We ran HSE06 on Ni2SiO4 (Fd-3m) and found that its a-axis lattice constant is 8.048 Å, its ρ is 5.337 g cm⁻³, its average distance from each atom to its closest neighbor is 1.772 Å, its minimum first-shell distance around O is 1.655 Å and its maximum distance from O to its first-shell neighbors is 1.655 Å. In the lab, it shows a = 8.044 Å (single crystal, 296 K, single-crystal X-ray diffraction at 23 C) and a density of 5.35 g/cm³ (spinel). We ran r2SCAN on PtCuAl (Imma) (under 2.5 GPa) and found that its a-axis lattice constant is 4.691 Å, its b-axis length is 5.169 Å, its lattice parameter c is 6.539 Å, its ρ is 11.96 g cm⁻³, its average distance from each atom to its closest neighbor is 2.482 Å and its minimum first-shell distance around Pt is 2.709 Å.